DFT results

Ta2O5 (Pmmn), (010) surface, 19.7 Å film by DFT (r2SCAN) -> ionization potential 5.91 eV
(001)-oriented CdNiSb4 surface (No. 14), 9.9 Å film by PET-OMat-S (machine-learned potential) -> specific surface energy 0.25 J/m2
CdGeHf$_2$Cl$_{12}$ (R$\bar{3}$m) by DFT (LDA) (remark: doubtful) -> conduction-band effective mass 2.35 mₑ
3R-MoS$_2$ (R3m), ultrathin sheet, 4-layer stack by PBE+D3(BJ) (remark: doubtful) -> ionization potential 5.06 eV; vs expt.: MoS2 (2H monolayer, P63/mmc): ionisation energy = 6.02 eV (monolayer, UPS)
(11$\bar{2}$0)-oriented 2H-CaGe$_2$ surface, 4.0-Å-thick slab by DFT (PBEsol) -> electronic DOS in a window of about ±0.2 eV centered on the Fermi energy 0.326 states/eV per atom
Ga$_4$Te$_3$S (P1) by MS2 -> theoretical largest E$_g$ near the Fermi energy 0.862 eV, theoretical energy gap between occupied and unoccupied states 0.862 eV
(11$\bar{2}$0)-oriented GaIn$_2$SbAs$_2$ surface (P3m1), 6.5-Å-thick slab by PW91 -> ionization potential 4.78 eV
Sn$_4$Ge$_2$HfSiO$_{16}$ (Fmmm) by DFT (r2SCAN) -> conduction-band effective mass 0.27 mₑ
In2AlGa3As6 (C2) by PET-MAD-S 1.6 (machine-learned potential) -> volume 24.6 Å3/atom
GaIn$_3$P$_3$As (Cm), Cd$_\text{In}$ defect (site 2 of 3), 1-in-12 replacement by r2SCAN+D3(BJ) -> substitution energy E$_{sub}$ 1.10 eV
Ag$_2$Sr (Imma), neutral Vac$_\text{Sr}$ defect, supercell of 24 atoms by DFT (PBEsol) (remark: doubtful: the average over energy may be far from the value at the Fermi level itself, and can even change the other way) -> electronic DOS in a window of about ±0.4 eV centered on the Fermi energy 0.345 states/eV per atom
(1 0 0)-oriented GaFe$_2$As surface (P2$_1$), 4.5-Å-thick slab by DFT (LDA) (remark: doubtful) -> E$_{vac}$ − E$_F$ 4.68 eV
SiAsPO$_7$ (P2$_1$) by DFT (PBEsol) -> volume 10.1 Å3/atom
GeSb2SeTe3 (R3m), sheet, 2 layers by r2SCAN+rVV10 (remark: doubtful) -> ionization potential 4.12 eV
SnPb$_2$SiO$_6$ (R$\bar{3}$) by PW91 (remark: doubtful: it includes the strain energy of another functional's geometry) -> energy of mixing ΔE$_{mix}$ (reference states: PbSnO$_3$ and PbSiO$_3$, both in space group R3c) -18.70 meV/atom
ZnCd$_6$S$_7$ (R3) by DFT (PBEsol) -> cell parameter a 10.78 angstrom, unit cell dimension c 9.985 angstrom
Co$_4$Mo$_3$VSi$_4$ (P$\bar{4}$3m) by AM05 (remark: doubtful: it includes the strain energy of another functional's geometry) -> energy of mixing ΔE$_{mix}$ (reference states: VCoSi and MoCoSi, both in space group F$\bar{4}$3m) -3.283 meV/atom
W$_2$Nb$_2$SSe$_7$ (P3m1), neutral Vac$_\text{Nb}$ defect (site 1 of 2), 48-site supercell, all Δμ = 0 relative to the elemental phases by DFT (PBE) (remark: doubtful: it includes the strain energy of another functional's geometry) -> formation enthalpy 3.78 eV
WMo$_2$TaCN$_3$ (P3m1) by DFT (r2SCAN) -> ΔH$_f$ -0.52 eV/atom
ZnSnSe$_2$ (R3m), Br$_\text{Se}$ defect (next to 3 Sn), 1-in-14 replacement by PBEsol+D3(BJ) (remark: doubtful: it includes the strain energy of another functional's geometry) -> substitution energy E$_{sub}$ 0.38 eV
anatase HfO$_2$, neutral Vac$_\text{Hf}$ defect, supercell of 30 atoms by DFT (PBEsol) -> mean outward relaxation of the nearest neighbours around the defect 0.193 angstrom, maximum host-atom displacement Δr$_{max}$ 0.250 angstrom
GaSe, neutral Ga-on-Se antisite in a sheet, 36-atom cell by DFT (r2SCAN) -> maximum atom-resolved spin moment 0.133 μ_B
(1 1 0)-oriented chalcopyrite SnZnAs$_2$ surface, 10.3-Å-thick slab by SCAN (remark: doubtful: it includes the strain energy of another functional's geometry) -> specific surface energy 0.68 J/m2
Ga$_4$Te$_5$S (P1) by DFT (LDA) (remark: doubtful: it includes the strain energy of another functional's geometry) -> ΔH$_f$ -0.29 eV/atom
(1 0 0)-oriented Co$_2$LaB$_2$ surface (I4/mmm), 5.3-Å-thick slab by DFT (PBEsol) -> electronic DOS in a window of about ±0.2 eV centered on the Fermi energy 0.682 states/eV per atom
(10$\bar{1}$0)-oriented hcp Zr surface, 5.5-Å-thick slab by DFT (PBEsol) -> E$_{vac}$ − E$_F$ 4.37 eV; vs expt.: Zr (P63/mmc): work function = 4 eV (approximate mid-value of reported values)
(10$\bar{1}$0)-oriented ZrHfC$_2$ surface (R$\bar{3}$m), 3.8-Å-thick slab by DFT (PBEsol) -> nearest-neighbor distance averaged over all atoms 2.161 angstrom, z$_{max}$ − z$_{min}$ of the slab's atomic positions 2.322 angstrom, shortest nearest-neighbor distance 2.131 angstrom
AlSi$_2$TaO$_8$ (I$\bar{4}$m2) by DFT (LDA) -> volume 9.6 Å3/atom
W$_2$ZrHfO$_{10}$ (P1) by DFT (PBE) (remark: doubtful: it includes the strain energy of another functional's geometry) -> ΔH$_f$ -2.60 eV/atom
gupeiite (Fe$_3$Si), (1 1 0)-oriented surface, 3.9-Å-thick slab by DFT (PBEsol) -> net magnetization 1.62 μB per atom
Pb$_6$SrBa (Fm$\bar{3}$m) by PET-OMAD-S (machine-learned potential) -> elastic-constant Debye temperature T$_D$ 131.3 K; vs expt.: Ba0.5Sr0.5Pb3 (alloy, P63/mmc): Debye temperature = 127 K (calorimetric, low-temperature Cp/T against T^2 fit)
Sr$_4$SeS$_3$ (Pm$\bar{3}$m) by r2SCAN+D3(BJ) -> B$_0$ 52 GPa